Calculated properties

Zr2NbCo2 (space group Immm), +3.6% biaxial strain in the (001) plane / MACE-MPA-0 (machine-learned potential) / average volume per atom 17.5 Å³ per atom
NaGaGeSe4 (space group I-4) / HSE06 hybrid DFT / average volume per atom 28.3 Å³ per atom
Au2Ag2Al (space group I4/mmm) / MS-PBEl / average volume per atom 16.6 Å³ per atom
HgMoO4 (space group C2/c), +1.2% biaxial strain in the (100) plane / MACE-MPA-0 (machine-learned potential) / average volume per atom 15.2 Å³ per atom [observed: unstrained HgMoO4 (C2/c): volume 13.58 Å³/atom (diffraction)]
ordered Cd0.75Zn0.25O (space group P-43m) / r2SCAN meta-GGA / average volume per atom 15.0 Å³ per atom
Ga3AlAs4 (space group P3m1) / DFT (PBEsol) / average volume per atom 22.7 Å³ per atom
MgBe5S2Te4 (space group P3m1), +3% uniaxial strain along [0001] / TPSSh / average volume per atom 21.8 Å³ per atom
Al6P5As (space group P-4m2), +1.6% uniaxial strain along [001] / r2SCAN meta-GGA / average volume per atom 21.0 Å³ per atom